Computed values

Crystal; Symmetry; System; measured; Method; Remark; Result
InAlPAs; P3m1; -2.4% biaxial strain in the (0001) plane; -; GFN1-xTB (tight binding); -; volume 22.8 Å³/atom
hexagonal HfCo6Ge4Si2; P-6m2; -; -; MACE-MPA-0 (machine-learned potential); without LO-TO splitting; top zone-centre optical mode 385 1/cm
rhombohedral SrCaO2; R-3m; at 6 GPa; -; r2SCAN meta-GGA; -; volume 14.7 Å³/atom
monoclinic AuAl2Bi2; C2/c; +0.5% uniaxial strain along [001]; -; MACE-MPA-0 (machine-learned potential); -; volume 24.5 Å³/atom
orthorhombic indium arsenate; Cmmm; -; InAsO4 (phase not stated): formation enthalpy = -233.8 kcal/mol, or -1.69 eV/atom (298 K); GGA-PBEsol; -; formation energy -1.37 eV/atom
orthorhombic Ti2CuAl; Cmmm; at 4 GPa; -; EAM (force field); -; volume 15.4 Å³/atom
tetragonal BaSrSbCl; P4/mmm; on the lattice of BaSrAsCl; -; PET-OMat-S (machine-learned potential); -; bulk elastic modulus 42 GPa
monoclinic HfTi3Si4; Pm; +3% biaxial strain in the (001) plane; -; TPSS; -; calculated band gap 0.00 eV
orthorhombic HfZrTi2Se8; Amm2; -; -; r2SCAN meta-GGA; -; calculated band gap 0.18 eV
cubic K2CuLaCl6; Fm-3m; at 6 GPa; -; GGA-PBEsol; -; "lattice parameter a 9.934 Å; mass density 3.343 g/cm³; average nearest-neighbour interatomic distance 2.599 Å; min. Cu–1NN distance 2.333 Å; distance from Cu to its farthest first-shell neighbor 2.333 Å; dilatation ΔV/V -12.32 %"
Zr2SSe3; -; ultrathin sheet, on the lattice of Mo2SSe3; -; GGA-PBEsol; doubtful; N(E) within ~0.2 eV of E_F 0.671 states/eV per atom
MoS2; -; sheet, +2% biaxial strain in its plane; -; GGA-PBEsol; -; lowest zone-centre optic mode frequency (negative when imaginary) 279.2 1/cm
anti-Ruddlesden–Popper Ba4As2O; I4/mmm; +0.8% biaxial strain in the (100) plane; -; GGA-PBEsol; -; volume 32.9 Å³/atom
elpasolite Rb2NaYF6; Fm-3m; -; -; PET-MAD-S 1.6+D3(BJ) (machine-learned potential); -; "isotropic shear modulus μ (Hill approximation) 20.70 GPa; VRH Young's modulus 53.26 GPa; second-order elastic constant C11 83.43 GPa; second-order elastic constant C12 20.57 GPa; second-order elastic constant C44 15.56 GPa; Voigt-Reuss-Hill Poisson ratio ν_VRH 0.286"
cubic Ta3VC4; Pm-3m; on the lattice of Hf3VC4; -; WC; doubtful; net magnetic moment μ 0.00 μ_B/atom
SiTeH2; P4/mmm; -; -; GGA-PBE; -; "lattice parameter a 3.419 Å; c-axis length 5.471 Å; mass density 4.095 g/cm³; average nearest-neighbour interatomic distance 1.966 Å"
trigonal Si2GeC; P3m1; -; -; DFT-LDA; -; "density of states at the Fermi level 0.263 states/eV per atom; average band velocity magnitude at E_F 5.230 10⁵ m/s"
hexagonal K5NaSe3; P-62m; -; -; PBE+D3(BJ); doubtful: it includes the strain energy of another functional's geometry; formation energy -0.96 eV/atom
B1 silicon carbide; -; -; SiC (F-43m): formation enthalpy = -73.1 kJ/mol (give or take 0.033, at 298 K); PBE+D3; -; formation energy 0.45 eV/atom
TaVN2; Imm2; -; -; PET-OMAD-S (machine-learned potential); -; formation energy -1.36 eV/atom
tetragonal BaSrHf2O6; P4/mmm; +1.6% biaxial strain in the (110) plane; -; PET-OMat-S+D3(BJ) (machine-learned potential); -; "E_strain 5.762 meV/atom; mean in-plane stress σ_∥ (positive = tensile) 5.117 GPa"
rhombohedral TiRhAl2; R-3m; -; -; GGA-PBE; -; volume 15.6 Å³/atom
TlGaTe2; I4/mcm; -; -; MACE-MPA-0 (machine-learned potential); without LO-TO splitting; top zone-centre optical mode 205 1/cm
orthorhombic PbSn3O8; Cmmm; -; -; GGA-PBEsol; -; lowest zone-centre optic mode frequency (negative when imaginary) 81.92 1/cm
tetragonal Ba2SrTi3O9; P4mm; +1.6% biaxial strain in the (001) plane; -; PET-MAD-S 1.6 (machine-learned potential); -; "E_strain 5.742 meV/atom; mean in-plane stress σ_∥ (positive = tensile) 4.749 GPa"
BiSbSe3; -; ultrathin sheet; -; GGA-PBE; -; "lattice parameter a 4.119 Å; average nearest-neighbour interatomic distance 2.881 Å; thickness t measured between outermost atomic centres 6.974 Å"
tetragonal copper(II) iodide; P42/nmc; -; -; rVV10; -; volume 32.7 Å³/atom
triclinic La5NiSb3O16; P-1; -; -; r2SCAN meta-GGA; -; net magnetic moment μ 0.08 μ_B/atom
rhombohedral ZrTi4Nb3N8; R3m; -; -; r2SCAN meta-GGA; -; volume 10.3 Å³/atom
Ba2MnNiO6; P4/mmm; -; -; revPBE; -; calculated band gap 0.00 eV
GeSiP2; P3m1; -; -; PBE+D3(BJ); -; volume 22.8 Å³/atom
rhombohedral CsNaO8I2; R-3m; -; -; GGA-PBEsol; -; bulk elastic modulus 14 GPa